DFT results

With r2SCAN+U, we obtain for LiMg2NiO4 in C2/m, No. 12 a theoretical least direct gap of 1.01 eV.
Calculations on ThVO4 in I41/amd with DFT-HSE06 yield a theoretical least direct gap of 2.56 eV.
Calculations on NiFe2SiO6 in P2_1/c, No. 14 with DFT-HSE06 yield a theoretical least direct gap of 3.63 eV and a density of 4.43 g/cm³.
Calculations on Cs4Mn3(AsF6)F9 in Pmmn, No. 59 with r2SCAN+U yield a theoretical least direct gap of 2.59 eV.
Calculations on CaZn2O3 in Cc, No. 9 with DFT-r2SCAN yield a theoretical least direct gap of 2.29 eV.
With DFT-r2SCAN, we obtain for NdYSc2O6 in Ibca, No. 73 (remark: 4f levels left out) a theoretical least direct gap of 4.18 eV.
Calculations on AlSi4C4N in R3m with DFT-HSE06 yield a theoretical least direct gap of 4.20 eV.
Calculations on orthorhombic-II zirconium dioxide with DFT-HSE06 yield a theoretical least direct gap of 4.44 eV. Experimentally, ZrO2 (monoclinic, P21/c) has a smallest direct gap of 5.3 eV (electron energy loss spectroscopy).
Calculations on Fe21Al9O40 in C2, No. 5 with r2SCAN+U yield a theoretical least direct gap of 0.95 eV.
With DFT-HSE06, we obtain for Ca3IrO6 in P2_1/c, No. 14 a theoretical least direct gap of 1.86 eV, a density of 5.31 g/cm³ and an energy above competing phases of 16 meV/atom.
Calculations on SrInSbO5 in P2_12_12_1, No. 19 (non-spin-polarized) with DFT-r2SCAN yield a theoretical least direct gap of 1.96 eV.
Calculations on BaCa2MnPHF4 in R3m, No. 160 with DFT-HSE06 yield a theoretical least direct gap of 2.71 eV.
With DFT-r2SCAN, we obtain for CaScCF in Pmmn a theoretical least direct gap of 1.55 eV.
Calculations on BiPtS3 in P-1 with r2SCAN+rVV10 yield a theoretical least direct gap of 0.56 eV.
Calculations on InHfSbS5 in Pnma, No. 62 with r2SCAN+rVV10 yield a theoretical least direct gap of 1.22 eV.
Calculations on Y2ScAlO6 in P21/c with DFT-HSE06 yield a theoretical least direct gap of 6.47 eV and a theoretical band gap with spin-orbit coupling of 6.29 eV.
With DFT-HSE06, we obtain for zinc blende lithium fluoride in F-43m, No. 216 a theoretical least direct gap of 10.17 eV. When LiF (Fm-3m) is measured, the band gap is 13.6 eV (direct).
Calculations on Ba2PtSiO6 in Fddd, No. 70 with DFT-r2SCAN yield a theoretical least direct gap of 2.21 eV.
With DFT-HSE06, we obtain for iron orthosilicate (Fe2SiO4) in I-42d, No. 122 a theoretical least direct gap of 2.91 eV, a density of 4.05 g/cm³ and an energy above competing phases of 21 meV/atom. As measured, Fe2SiO4 (olivine, Pnma) has a density of 4.402 g/cm³ (X-ray cell).
With HSE06+D3, we obtain for Cu3Sn2O5 in P1, No. 1 a theoretical least direct gap of 2.31 eV and a density of 6.38 g/cm³.
Calculations on Zn2TcO4 in C222_1, No. 20 with DFT-HSE06 yield a theoretical least direct gap of 3.10 eV.
Calculations on Cs5GeO3(NH)(NH2) in C2/m, No. 12 with DFT-HSE06 yield a theoretical least direct gap of 3.04 eV.
With DFT-HSE06, we obtain for ordered Cs0.125K0.75Na0.125Ge0.5Si0.5 in Pbca, No. 61 a theoretical least direct gap of 2.24 eV and a theoretical band gap with spin-orbit coupling of 2.23 eV.
Calculations on RaCdO2 in I4/mcm with DFT-HSE06 yield a theoretical least direct gap of 2.64 eV.